| crystal | symmetry | system | method | atomic volume [Å³/atom] | lab value |
|---|---|---|---|---|---|
| Al3Hf4 | P6/mmm, #191 | - | r2SCAN | 19.0 | - |
| LaY5N6 | C2/m, #12 | - | r2SCAN | 15.3 | - |
| Sn3Cd | I4/mmm, #139 | - | rev-vdW-DF2 | 26.5 | - |
| rock-salt NaCl | Fm-3m | - | rev-vdW-DF2 | 22.2 | volume = 21.99 Å³/atom (293 K, diffraction) |
| HgCd2BeTe4 | I-42m, #121 | - | TPSSh | 31.9 | - |
| rutile tin(IV) oxide | - | (100) plane strained biaxially by +1.5% | PET-OMat-S+D3(BJ) (machine-learned potential) | 12.5 | unstrained SnO2 (P42/mnm): volume = 11.91 Å³/atom (diffraction) |
| InTlRb2Br4 | P2/m, #10 | - | r2SCAN | 39.3 | - |
| SnAuSb | F-43m, #216 | - | PBEsol | 25.3 | - |
| CN | Pnnm, #58 | - | HSE06 | 6.1 | - |
| Cs3TeO4F | P-43m, #215 | (111) plane strained biaxially by +1.5% | r2SCAN | 26.7 | - |
| Hf3Ba3Sb2P4 | P-1, #2 | - | PBEsol | 25.9 | - |
| Cd2Ge2P3As | C2 | - | WC | 22.9 | - |
| beta-indium(II) selenide | - | -1% [11-20] uniaxial strain | LDA | 28.3 | - |
| AgAuPtY | F222, #22 | - | r2SCAN | 18.7 | - |
| Al2GaInP3As | Cm, #8 | - | PBEsol | 22.1 | - |
| Al2Nb5TiC4 | P3m1, #156 | - | PET-OMAD-S (machine-learned potential) | 13.2 | - |
| Fe2CaSiP | I4mm, #107 | - | r2SCAN-L | 14.6 | - |
| CsNa4CuO2Se | P4/mmm | - | PBEsol | 23.1 | - |
| AlIn2ScN4 | Amm2, #38 | - | r2SCAN | 13.9 | - |
| AgAuPtTi | I-4m2, #119 | - | PBEsol | 15.7 | - |
| Bi3ScSe6 | R3m, #160 | - | r2SCAN+D3(BJ) | 27.8 | - |
| CuLaSi2 | R-3m, #166 | - | PET-OMAD-S (machine-learned potential) | 18.4 | - |
| YLa2K3Te6 | C2/m, #12 | - | PET-OMAD-S (machine-learned potential) | 36.6 | - |
| BaPtTe | I41md | - | HISS | 28.8 | - |